We ran a learned potential, on a structure that the potential relaxed and DFT didn't on CsRuPt3P2 [P4/nmm, no. 129] and found that its volume of the MLFF-optimized structure without DFT optimization is 19.86 A^3/atom, its ΔEf with both energy and relaxation from an ML potential instead of DFT is -0.446 eV per atom and its ΔE_MLIP vs. competing phases (MLIP-relaxed, not DFT-relaxed) is 9 meV per atom.

When CdCN2 [R-3m, no. 166] is calculated with HSE06 with spin-orbit coupling, the ΔEg (smallest vertical gap minus band gap, HSE06 with SOC) is 0.05 eV and the decrease in the HSE06 bandgap on including SOC is 0.00 eV.

When KMgP [P4/nmm] is calculated with hybrid DFT (HSE06), the formation energy per atom is -0.74 eV per atom.

We ran DFT (PBEsol) on Rb2AgRhBr6 [P-3m1, no. 164] and found that its formation energy per atom is -0.94 eV per atom.

When ZrV2O7 [R-3m, no. 166] is calculated with hybrid DFT (HSE06), the ε∞ is 3.27, the frequency of the softest optical mode at the Brillouin-zone center is 36 1/cm, the top of the phonon spectrum at Γ with the LO–TO correction applied is 1054 1/cm, the max. principal BEC of Zr is 8.06 e and the highest principal index of refraction is 1.82.

When YTe5 [P4/nmm] (wavelength: 633, thickness: 10) is calculated with PBE, for the best-conducting or the mean polarisation, the energy of the first plasmon for the polarisation of highest conductivity or averaged over polarisations is 16.06 eV.

We ran DFT (r2SCAN) on NaLi3(SO4)2 [P21] and found that its ε∞ is 2.12, its frequency of the lowest-lying optical mode is 51 1/cm, its top of the phonon spectrum at Γ with the LO–TO correction applied is 1226 1/cm and its reciprocal effective permittivity for polarons (1/ε∞ − 1/ε0) is 0.265.

When NaLi3PdH4 [P-43m] is calculated with DFT (r2SCAN), the calculated smallest direct gap is 2.03 eV.

When Zn3B7O13Cl [R3c, no. 161] is calculated with r2SCAN+rVV10 (remark: without LO-TO splitting), the ω_max(Γ) is 1392 1/cm.

We ran r2SCAN with independent particles and HSE06's gap on cubic perovskite CsSnF3 and found that its ion-clamped dielectric constant within the independent-particle approximation (IPA) is 3.46, its variation of the optical absorption onset with polarisation is 0.00 eV, its maximum theoretical power conversion efficiency (PCE) of a solar absorber layer 500 nm thick is 15.5 % and its α(589 nm) is 0.00 per μm.

We ran r2SCAN+rVV10 on BaI2 [Pmn21, no. 31] and found that its average volume per atom is 47.8 A^3/atom. Experiment gives BaI2 (Pnma) a volume of 42.18 Å³/atom (diffraction).

When W3O6(BO3)2 [P1, no. 1] is calculated with at 0 K, r2SCAN, the largest linear electro-optic coefficient at constant strain is 60.04 pm/V, the maximum clamped electro-optic figure of merit n³r is 552.9 pm/V and the largest clamped electro-optic figure of merit n³r/ε with ε along the field is 22.55 pm/V.